According to DFT-HSE06, Ag1 Ga1 Ir1 Rh1 (F-43m, No. 216) has a lowest zone-center optical phonon frequency (negative if imaginary) of 136.8 cm⁻¹. According to r2SCAN+D3(BJ), Mo1 S3 Se5 W3 (P3m1, No. 156) ((0001) plane strained biaxially by -1%) has a mean atomic volume of 19.2 Å^3/atom. At the DFT (LDA) level, Nb3 Sb1 (Pm-3n, No. 223) shows a ΔHf of -0.35 eV/atom. According to DFT (LDA), Cd3 Mg1 S1 Se1 Te2 (Pm, No. 6) (remark: doubtful: the gap is so narrow that the bands may be inverted) has an electron effective mass m* of 0.07 m_0. According to N12-SX, Hf1 Ru2 Sc2 (P-3m1, No. 164) has a computed band-gap energy of 0.00 eV. At the DFT-r2SCAN level, stannite-type Cu2ZnSiTe4 (+2.4% biaxial strain parallel to (100), zero out-of-plane strain) shows a lowest zone-center optical phonon frequency (negative if imaginary) of 59.73 cm⁻¹. At the DFT-PBEsol level, Ba1 Mg1 O2 (P3121, No. 152) shows a crystal density of 4.816 g cm⁻³, a ⟨dNN⟩ of 2.122 Å, a length of lattice vector a of 5.868 Å, a unit-cell edge length c of 6.715 Å and a minimum Mg–neighbor distance d_min of 1.945 Å. At the DFT-PBEsol level, Be3 Se1 Te5 Zn3 (P3m1, No. 156) shows a K0 of 57 GPa. At the DFT-r2SCAN level, Zr4NiCu (Cmmm) (on the lattice of Zr4PdCu) shows a ⟨dNN⟩ of 2.866 Å and a Ni-site bond length averaged over the 12 nearest neighbours of 2.989 Å. Experimentally, Hf1 Pt1 Si1 (Pnma) has a = 6.544, b = 3.88, c = 7.5 Å (X-ray diffraction, on the paper's own axes). At the DFT-PBEsol level, Hf1 Pt1 Si1 (Pnma, No. 62) shows a length of lattice vector a of 6.519 Å, a b of 3.867 Å, a unit-cell edge length c of 7.496 Å, a crystal density of 14.12 g cm⁻³ and a ⟨dNN⟩ of 2.546 Å. According to r2SCAN+D3(BJ), indium monosulfide (R-3m, No. 166) (shear strain of +3% between the [11-20] and [0001] directions) has an E_strain of 0.777 meV/atom and a shear stress τ of 0.311 GPa. At the MACE-MPA-0 (machine-learned potential) level, H6 Li1 Mg1 Rh1 (F-43m, No. 216) shows a polycrystalline longitudinal elastic wave velocity vl of 5.772 km s⁻¹, a transverse wave speed cT in a polycrystalline solid of 3.503 km s⁻¹ and a Debye characteristic temperature from elastic data of 578.8 K. Measurements on unstrained ZnP2 (P41212) find a refractive index of 3.28 (single crystal, at 632.8 nm, in the basal plane, 293 K). According to r2SCAN+D3(BJ), α-zinc diphosphide (P43212, No. 96) (-2.25% uniaxial strain parallel to [001]) has a ⟨ε∞⟩ of 9.066 and a directionally averaged long-wavelength refractive index of 3.011. At the PBEsol+SOC level, Au1 Co1 Cu1 (P3m1, No. 156) shows a net magnetic moment μ of 0.56 μB/atom. According to r2SCAN+rVV10, K3 Nb1 S4 (I-43m, No. 217) has a mean atomic volume of 28.2 Å^3/atom. At the DFT-HSE06 level, Cu4 Pd1 Sb1 (F-43m, No. 216) (shear strain of +2.25% between the [001] and [110] directions) shows a computed band-gap energy of 0.00 eV. Experiment gives AgInTe2 (I-42d) a volume of 33.02 Å³/atom (diffraction). At the vdW-DF2 level, AgInTe2 (I-42m) shows a mean atomic volume of 40.0 Å^3/atom. According to DFT-HSE06, Br1 Cl3 Li4 (Pm-3m, No. 221) ((001) plane strained biaxially by -1.2%) has a computed lowest direct bandgap of 7.335 eV, an E_strain of 0.940 meV/atom and an average in-plane stress (σxx + σyy)/2 (tensile > 0) of -0.730 GPa. According to DFT-PBEsol, Al1 Ga1 N2 (Pmc21, No. 26) ((001) plane strained biaxially by -2%) has a computed lowest direct bandgap of 3.047 eV. At the DFT-r2SCAN level, AuInPd2 (P4/mmm) shows a crystal density of 12.94 g cm⁻³, a ⟨dNN⟩ of 2.800 Å, a length of lattice vector a of 3.373 Å, a unit-cell edge length c of 5.918 Å and a Pd-site bond length averaged over the 13 nearest neighbours of 2.961 Å. According to OFR2, Au1 Pt2 Ti3 (P4/mmm, No. 123) (at the lattice parameters of Sc3Pt2Au) has a density of states within about 0.2 eV of the Fermi energy of 1.226 states/eV per atom, a spin polarization around the Fermi energy of 38.90 % and a largest on-site spin moment of 0.828 Bohr magnetons. According to PBEsol+DMFT, Li1 Sb3 Ti2 (P-4m2, No. 115) has a max. long-lived d moment (PM state) of 0.318 Bohr magnetons, a largest equal-time local magnetic moment of any d shell of 1.666 Bohr magnetons and a quasiparticle mass renormalisation of 1.281. According to DFT-r2SCAN, chalcopyrite copper gallium telluride (-1.5% uniaxial strain parallel to [110]) has an E_strain of 1.507 meV/atom and a stress along the uniaxial loading direction (positive for tension) of -1.183 GPa. At the DFT-r2SCAN level, BaPdInGa (R3m) shows a mean atomic volume of 27.0 Å^3/atom. According to optB86b-vdW, Ba2LaZrO6 (C2/m) (-1.6% uniaxial strain along [010]) has a density of states within about 0.2 eV of the Fermi energy of 1.053 states/eV per atom. At the r2SCAN+rVV10 level, Ge1 Sb2 Sc2 Te7 (P-3m1, No. 164) shows a length of lattice vector a of 4.202 Å, a unit-cell edge length c of 24.16 Å, a crystal density of 5.840 g cm⁻³ and a ⟨dNN⟩ of 2.947 Å. At the PBEsol+SOC level, BaMgIn3 (I-4m2) shows a density of states within about 0.2 eV of the Fermi energy of 0.332 states/eV per atom. Experiment gives NiO (phase not stated) a band gap of 4.0 eV (charge-transfer gap). At the HISS level, nickel oxide (P42/mmc, No. 131) shows a computed band-gap energy of 3.68 eV. According to DFT-r2SCAN, Hg1 Pb3 Te4 (C2/m, No. 12) has a mean atomic volume of 33.4 Å^3/atom. According to HSE06+D3(BJ), alpha-selenium dioxide (shear strain of +0.75% between the [110] and [001] directions) (remark: without LO-TO splitting) has a top zone-centre optical mode of 972 cm⁻¹. According to WC, zinc blende SiGe (+2.25% uniaxial strain parallel to [110]) has a mean atomic volume of 21.7 Å^3/atom. According to MACE-MPA-0 (machine-learned potential), As4 B2 Ga3 N1 (R3m, No. 160) has a mean atomic volume of 17.3 Å^3/atom.